First-principles data

We ran r²SCAN on tetragonal Ir5CrMg2B2 in P4/mbm, No. 127 and found that its volume is 12.9 Å³ per atom.
We ran r2SCAN+rVV10 on I4/mmm MoSi2(001) on P-43m Cu3VSe4(100) (remark: this method failed a lab check: work of separation) and found that its work of separation is 1.01 J/m².
When Cmcm CrB(010) on I4/mmm Ca4Sb2O(001) is calculated with r2SCAN+rVV10 with HSE06 band edges (remark: this method failed a lab check: a barrier's change between two metals on one substrate), the electron barrier is 0.339 eV and the hole barrier is 1.03 eV.
We ran r2SCAN+rVV10 on P63mc PbI2(0001) [4H polytype] on F-43m GaAs(111)B and found that its work of separation is 0.205 J/m², its shortest distance across is 2.94 Å and its interface dipole is -0.810 eV.
We ran r2SCAN+rVV10 with HSE06 band edges on WSe2(0001) with a trigonal Pr2O3(0001) overlayer (remark: 4f levels left out) and found that its valence offset (film less substrate) is -1.71 eV and its conduction offset (film less substrate) is 2.07 eV.
When a Tl(0001) coating on Ti2N(111) is calculated with r2SCAN+rVV10, the work of separation is 1.44 J/m², the work of adhesion (at most twice the metal's surface energy) is 0.938 J/m², the contact angle is 0 degrees and the spacing is 2.50 Å.
When Fm-3m Na2O(111) on Fm-3m ThO2(111) is calculated with r2SCAN+rVV10 with HSE06 band edges, the valence offset (film less substrate) is 0.390 eV and the conduction offset (film less substrate) is -2.05 eV.
We ran r²SCAN on tetragonal TaAs in I41md, No. 109 and found that its bulk modulus is 188 GPa.
When the junction between Ge and Si0.78125Ge0.21875, strained to Si0.125Ge0.875 (001) is calculated with HSE06 + spin-orbit coupling, the electron barrier from the first layer into the second is -0.571 eV, the hole barrier from the first layer into the second is 0.484 eV, the theoretical first layer's gap is 0.707 eV and the theoretical second layer's gap is 0.620 eV.
When GaAsO4 in P6222 is calculated with r²SCAN, the volume is 16.8 Å³ per atom. In the lab, GaAsO4 (P3121) shows a volume of 13.63 Å³/atom (293 K, diffraction).
When F-43m CdSe(110) on Ia-3 Dy2O3(110) is calculated with r2SCAN+rVV10 with HSE06 band edges (remark: 4f levels left out), the valence offset (film less substrate) is 1.10 eV and the conduction offset (film less substrate) is -3.00 eV.
We ran r²SCAN on FeZn in P4/mmm and found that its net magnetic moment is 1.26 μB per atom.